Computed values

## HfS2Br2, freestanding sheet
sX-LDA results
calculated largest gap near E_F: 2.216 eV
calculated energy of the lowest unoccupied state relative to the highest occupied state: 2.216 eV

## Fe2K6O5 (Cm), neutral K vacancy (4-fold site), 26-atom cell
DFT (PBEsol) results
remark: doubtful
calculated largest gap near E_F: 0.555 eV

## CdMgSTe (Pmm2), neutral Cd vacancy, 32-atom cell
DFT (r2SCAN) results
calculated largest gap near E_F: 0.898 eV
calculated energy of the lowest unoccupied state relative to the highest occupied state: 0.898 eV

## wurtzite BP (P63mc), Br substituting for P, 6.25% Br
HSE12 results
remark: doubtful: the cell's symmetry or starting geometry may have kept it from a lower structure
calculated largest gap near E_F: 1.094 eV
calculated energy of the lowest unoccupied state relative to the highest occupied state: 0.330 eV
measured: undoped BP (zinc blende, F-43m): band gap = 2.0 eV

## V2IrCoGe2 (Pm)
hybrid DFT (HSE06) results
calculated largest gap near E_F: 1.363 eV
calculated energy of the lowest unoccupied state relative to the highest occupied state: 1.363 eV

## yttrium fluoroselenide (Pnma), neutral Y vacancy, 24-atom cell
hybrid DFT (HSE06) results
remark: doubtful: the cell, or its vacuum, may be too small for this result
calculated largest gap near E_F: 1.864 eV
calculated energy of the lowest unoccupied state relative to the highest occupied state: 0.000 eV

## orthorhombic copper germanate, Se substituting for Ge, 25% Se
hybrid DFT (HSE06) results
remark: not the ground state
calculated largest gap near E_F: 3.026 eV
calculated energy of the lowest unoccupied state relative to the highest occupied state: 3.026 eV
total magnetization of the cell: 4 Bohr magnetons
largest atomic spin magnetic moment: 0.791 Bohr magnetons
measured: undoped CuGeO3 (orthorhombic chain germanate, Pmma): band gap = 3.5 eV (optical absorption)

## ReTl2Cl6 (Fm-3m), Zn substituting for Tl, 1 in 8
DD-RSH-CAM results
remark: not the ground state; doubtful: the cell's symmetry or starting geometry may have kept it from a lower structure
calculated largest gap near E_F: 2.560 eV
calculated energy of the lowest unoccupied state relative to the highest occupied state: 2.560 eV

## orthorhombic black phosphorus
HSE06+D3(BJ) results
calculated largest gap near E_F: 0.414 eV
calculated energy of the lowest unoccupied state relative to the highest occupied state: 0.414 eV
measured: band gap = 0.32 eV (absorption edge from polarised infrared reflection)

## rutile-type silica, Be substituting for Si, 1 in 16
hybrid DFT (HSE06) results
calculated largest gap near E_F: 7.340 eV
calculated energy of the lowest unoccupied state relative to the highest occupied state: 0.000 eV
measured: undoped SiO2 (P42/mnm): optical gap = 8.75 eV (single crystal, 290 K, optical absorption threshold)

## Al4Ga3InAs8 (Pm), neutral As vacancy (site 6 of 8), 64-atom cell
r²SCAN+D4 results
calculated largest gap near E_F: 0.532 eV
calculated energy of the lowest unoccupied state relative to the highest occupied state: 0.000 eV

## Ge2VF8 (C2/m), neutral interstitial Li atom, 33-atom cell
r²SCANh results
remark: doubtful
calculated largest gap near E_F: 1.325 eV